Na2TlNbO4 (I-42m) | MACE-MPA-0 (machine-learned potential) (remark: doubtful: it relaxed to a cell whose proportions differ from the given one's by over 8%) | compression modulus: 27 GPa
YIn3Cu4O8 (R-3m) | PET-OMAD-S (machine-learned potential) | compression modulus: 128 GPa
TiNbNi (Fmmm) | PBEsol | compression modulus: 182 GPa
Fe5As (Cmmm) | PBEsol | compression modulus: 188 GPa
SrWO4 (P2/c) | PET-OMAD-S (machine-learned potential) | compression modulus: 85 GPa [experimental value: SrWO4 (scheelite, I41/a): bulk modulus 63 GPa (powder, ADXRD in diamond-anvil cell)]
Ba6ZrTe3Se5 (Fmm2) | MACE-MPA-0 (machine-learned potential) | compression modulus: 32 GPa
KAg2SbCl6 (R-3) | PBEsol | compression modulus: 15 GPa
Ni3IrCo4 (C222) | PBEsol (remark: doubtful: it relaxed to a cell whose proportions differ from the given one's by over 8%) | compression modulus: 243 GPa